Simulation summary

With HSE, we obtain for GeZr3SnO10 (space group R3m, No. 160) (remark: doubtful: it includes the strain energy of another functional's geometry) an energy of formation of -2.62 eV per atom.

Calculations on SbS (space group C2/c) (at 3 GPa) with r2SCAN+D3(BJ) yield a volume of 24.6 Å³ per atom.

Calculations on KLaTa2O6 (space group Fm-3m, No. 225) with GGA-PBEsol yield a calculated band gap of 0.00 eV.

With BLYP, we obtain for Au7AgCuSn3 (space group Imm2) a calculated band gap of 0.00 eV.

With r²SCAN, we obtain for AgCu2Al4 (space group R-3m, No. 166) (at 4 GPa) a lattice constant a of 2.755 Å, a lattice constant c of 45.63 Å, a density of 5.697 g/cm³, a mean distance to the nearest neighbour of 2.618 Å, a shortest distance from Ag to its first shell of neighbours of 2.714 Å and a longest distance from Ag to its first shell of neighbours of 2.755 Å.

With GGA-PBEsol, we obtain for Al3Cu4 (space group I4/mmm, No. 139) (-0.5% uniaxial deformation along [001]) (remark: doubtful) a uniaxial stress, positive in tension of -0.827 GPa.

With r²SCAN, we obtain for CSe2 (carbon diselenide) (space group P42/mnm, No. 136) (at 0.5 GPa) (remark: doubtful) a hole mass (harmonic mean over directions) of 0.837 m_e.

With HSE, we obtain for Na2Ta2Se3S (space group P3m1, No. 156) (-1% biaxial strain parallel to (0001)) a strain normal to the (0001) plane of 0.567 %.

With DFT-LDA, we obtain for PbAg2C2O6 (space group P-3, No. 147) a hole mass (harmonic mean over directions) of 3.649 m_e.

Calculations on GeSiC (space group Ima2, No. 46) (at 1.5 GPa) with BEEF-vdW yield a calculated band gap of 0.00 eV.

With HSE, we obtain for V4SnC2Se (space group P-6m2) a calculated band gap of 0.00 eV.

With r2SCAN+SOC, we obtain for MoNbS4 (space group Pmmn, No. 59) a density of states within about 0.4 eV of the Fermi level of 0.479 states/eV per atom.

With r2SCAN0, we obtain for ZrVSnS6 (space group P3m1, No. 156) a net moment of 0.11 μB per atom.

Calculations on CdIn2SiO6 (space group R3, No. 146) with rMS-RPBEl yield a calculated smallest direct gap of 1.601 eV.

Calculations on La2FeCoO6 (space group R-3) (-1.5% uniaxial strain along [0001]) with GGA-PBEsol yield a largest spin moment on one atom of 3.351 μB, an energy relative to the unstrained cell of 1.847 meV/atom and a uniaxial stress, positive in tension of -3.543 GPa.

As measured, La3S4 (I-43d) has a bulk modulus of 71.3 GPa (experimental value quoted in Table 1). With GGA-PBEsol, we obtain for La3S4 (space group Cmmm) a bulk modulus of 57 GPa.